Calculations on Cu₂CdSnO₄ (copper cadmium tin oxide) (space group C2) with HSE06+D3(BJ) yield a net magnetization of 0.12 μ_B/atom.
With r2SCAN meta-GGA, we obtain for Au3Mg (space group I4/mmm) (-1% uniaxial strain along [001]) a cell parameter a of 4.114 Å, a cell parameter along the c axis of 8.173 Å, a crystal density of 14.77 g cm⁻³, a mean nearest-neighbour (NN) spacing of 2.899 Å, a d_min(Mg–first shell) of 2.899 Å and a maximum first-shell Mg–neighbour separation r_max of 2.909 Å.
Calculations on C₄H₆N₂Se₃ (space group P2₁/c) with rVV10 yield a Hill shear modulus of 3.73 GPa, an E_VRH of 10.12 GPa and a Poisson's ratio (Hill) of 0.357.
As measured, RbGeCl3 (P21/m) has a volume of 30.86 Å³/atom (diffraction). Calculations on rubidium germanium chloride (space group Cmcm) with PET-MAD-S 1.6 (machine-learned potential) yield a cell volume per atom of 27.8 Å³ per atom.
With r2SCAN meta-GGA, we obtain for CsInCdCl₆ (cesium indium cadmium chloride) (space group P312) a cell volume per atom of 34.0 Å³ per atom.
With MACE-MPA-0 (machine-learned potential), we obtain for HfFe2B2 (space group I4/mmm) (+1.5% biaxial strain in the (001) plane) an E_strain of 5.904 meV atom⁻¹ and a mean in-plane stress (negative in compression) of 5.853 GPa.
Calculations on Ni₂Ag₂Cu₃Al₃ intermetallic (space group Cm) with r2SCAN meta-GGA yield a formation enthalpy of -0.10 eV atom⁻¹.
With rev-vdW-DF2, we obtain for CaIr₂In₇ intermetallic (space group I4/mmm) (remark: doubtful: it includes the strain energy of another functional's geometry) a formation enthalpy of -0.19 eV atom⁻¹.
With DFT (PBEsol), we obtain for LaIr₂Al₂ intermetallic (space group I4/mmm) (remark: without LO-TO splitting) a maximum zone-center phonon frequency (no LO-TO splitting) of 379 cm⁻¹.
Calculations on N4 P1 Sc1 Zn2 (space group I4̄) (using the Zn₂GaPN₄ cell parameters) with HSE06 hybrid DFT yield a computed band gap of 3.29 eV.
With MS-B86bl, we obtain for HfCoSi (hafnium cobalt silicide) (space group Pnma) (ε_biax = +2.4% in the (001) plane, all other strains zero) a mean density of states in a window of roughly ±0.4 eV centred on EF of 0.668 states/eV per atom.
Calculations on Na4KI5 (space group R-3m) (on the lattice of Na4AgI5) with DFT (PBEsol) yield a hole effective mass mh* harmonically averaged over directions of 0.918 m_0.